DFT results

* starovaite (KCu5V3O13): r²SCAN atomic volume 11.9 A^3/atom [expt.: volume = 12.09 Å³/atom (diffraction)]